DFT results

- CrBiBr6 [C2, monoclinic]: DD-RSH-CAM largest spin moment on one atom 3.137 μB
- C14H24N2NiO15P4 [C2/c], +2% biaxial strain in the (001) plane: DFT (LDA) largest spin moment on one atom 1.533 μB
- C10H24Cu2N4O8 [P-1, triclinic], at 0.5 GPa: r2SCAN+D4 (remark: not the ground state) largest spin moment on one atom 0.639 μB
- CuGeF4 [C2/c, monoclinic], on the lattice of MnGeF4: PBE0 largest spin moment on one atom 0.824 μB
- NpBr3 [P63/m], +2.4% biaxial strain in the (0001) plane: HSE03 largest spin moment on one atom 3.968 μB, energy relative to the unstrained cell 2.766 meV/atom, mean in-plane stress, positive in tension 0.585 GPa
- CaLa2MnO6 [R-3]: PBEsol+SOC largest spin moment on one atom 2.680 μB, largest orbital moment on one atom, in size 0.023 μB
- BaCr2O5 [Pmmn], +4.5% uniaxial strain along [001], other dimensions held: HISS (remark: doubtful: the result may have an error that comes from the set-up or the analysis) largest spin moment on one atom 1.667 μB
- FeRuMg2O6 [R3, rhombohedral], R3 order with 100% unlike pairs: HSEsol (remark: doubtful: the run may have ended in a false, metastable or unconverged electronic or spin state) largest spin moment on one atom 2.117 μB
- AgCuTiF8 [P3m1, trigonal]: HSEsol largest spin moment on one atom 0.871 μB
- C10H14FeN4O12 [P-1]: PBEsol+SOC largest spin moment on one atom 3.661 μB, largest orbital moment on one atom, in size 0.098 μB
- Ca2Co2CuO5 [Amm2]: DFT (LDA) largest spin moment on one atom 1.751 μB
- α-O [C2/m], -1% uniaxial strain along [010]: DFT (LDA) largest spin moment on one atom 1.000 μB
- C5H10N2NiO8 [P-1, triclinic]: DFT (LDA) largest spin moment on one atom 1.551 μB
- vanadium diselenide [R3m, rhombohedral], at 0.5 GPa: HSE06+D3(BJ) largest spin moment on one atom 1.269 μB
- α-manganese sulfate, -3.6% biaxial strain in the (001) plane, other dimensions held: SCAN largest spin moment on one atom 4.589 μB; vs measured: unstrained MnSO4 (Cmcm): ordered moment 4.8 μB (for Mn, 4.2 K, neutron powder diffraction)
- CuUCsSe3 [Cmcm, orthorhombic], +1.5% biaxial strain in the (100) plane: DFT-HSE06 largest spin moment on one atom 1.952 μB